DFT results

crystal & space group & system & experiment & method & remark & result \\
\hline
ordered Zn₀.₇₅Cd₀.₂₅S & P-43m, No. 215 & - & - & DFT (r2SCAN) & - & mean atomic volume 21 Å^3/atom \\
HfNb3C4 & Cmmm & - & - & DFT (r2SCAN) & - & calculated band gap 0.0 eV \\
magnesium gallium selenide (MgGa₂Se₄) & P-42m, No. 111 & - & - & MS2 & - & electron effective mass m* 0.18 mₑ \\
Ru4CoNi5 & P2/m & - & - & HSEsol & - & calculated band gap 0.0 eV \\
Ir2RhAl3 & Cmmm & -1% biaxial strain in the (001) plane & - & SCAN+rVV10 & - & mean atomic volume 13 Å^3/atom \\
YLuO4 & C2/m & - & - & hybrid DFT (HSE06) & doubtful: it includes the strain energy of another functional's geometry & ΔE_mix vs. C2/m YO₂ and C2/m LuO₂ 0.486 meV/atom \\
BaAg₂Br₈ & I422, No. 97 & - & - & DFT (PBEsol) & without LO-TO splitting & highest-frequency Γ mode without LO–TO splitting 215 1/cm \\
DyPdBi & F-43m, No. 216 & - & - & DFT (PBEsol) & not the ground state & lowest optical phonon frequency at Γ (imaginary shown as negative) 116.5 1/cm \\
ZnBiI & Cmcm, No. 63 & - & - & PBEsol0 & doubtful & calculated band gap 1.1 eV \\
Rb2AcBiS4 & P2/m & at 4 GPa & - & DFT (PBEsol) & - & mean atomic volume 28 Å^3/atom \\
211 MAX phase Ta₂AlC & - & - & - & PET-OMat-S (machine-learned potential) & - & lowest optical phonon frequency at Γ (imaginary shown as negative) 58.46 1/cm \\
NaIrF₆ & R-3, No. 148 & - & - & DFT (PBEsol) & doubtful: it relaxed to a cell whose proportions differ from the given one's by over 8% & E_form -1.9 eV per atom \\
SbGaSO₆ & P312, No. 149 & - & - & hybrid DFT (HSE06) & - & calculated minimum direct band gap 2.733 eV \\
BaGa₃Al & I4mm, No. 107 & - & - & WC & - & density of states within about 0.2 eV of the Fermi energy 0.303 states/eV per atom \\
MgZrAg & P6₃/mmc, No. 194 & - & - & hybrid DFT (HSE06) & - & bulk modulus B0 77 GPa \\
Cs₂AcLaSe₄ & P2/m, No. 10 & - & - & DFT (PBEsol) & - & mean atomic volume 36 Å^3/atom \\
AgCuIn₂Te₄ & I-4, No. 82 & - & - & DFT (r2SCAN) & - & E_form -0.4 eV per atom \\
RhZn₂Ga & P4/mmm, No. 123 & - & - & DFT (r2SCAN) & - & ρph(300 K) in the ab plane 22.72 uOhm cm; c-axis ρe-ph at room temperature 20.66 uOhm cm; electron-phonon mass enhancement parameter λ 0.884; electron mean free path λ (300 K) 4.008 nm \\
ordered ZrS₁.₂₅Se₀.₇₅ & Cm, No. 8 & - & - & r²SCAN+D3(BJ) & - & ⟨dNN⟩ (Zr site, 6-fold coordination) 2.632 Å \\
gamma-TaNO & - & biaxially strained by -1.2% in the (100) plane & - & DFT (r2SCAN) & - & lowest optical phonon frequency at Γ (imaginary shown as negative) 74.54 1/cm; average electronic part of the relative permittivity 6.696; direction-averaged n(0) 2.588 \\
Li4CuNI2 & Immm & - & - & DFT (PBEsol) & doubtful & hole eff. mass (directional harmonic avg.) 1.126 mₑ \\
AgAu2AsS4 & I-42m & - & - & PET-OMAD-S (machine-learned potential) & - & mean atomic volume 22 Å^3/atom \\
monoclinic HfO2 & P21/c & - & smallest direct gap = 5.61 eV (monoclinic, powder, 300 K, diffuse reflectance) & DD-RSH-CAM & - & calculated minimum direct band gap 6.849 eV \\
NiPt₃ & R-3m, No. 166 & - & - & hybrid DFT (HSE06) & - & calculated band gap 0.0 eV \\